First-principles data

cubic SrTiO3 (Pm-3m) by AM05 → average electron effective mass 0.54 m_e; vs lab value: electron mass = 1.5 mₑ (a cyclotron mass, at a low temperature, by quantum oscillations, on electron-doped single crystals)
Hf2SnGeO8 (Cmmm), -0.75% biaxial strain in the (010) plane by GGA-PBEsol → average electron effective mass 0.35 m_e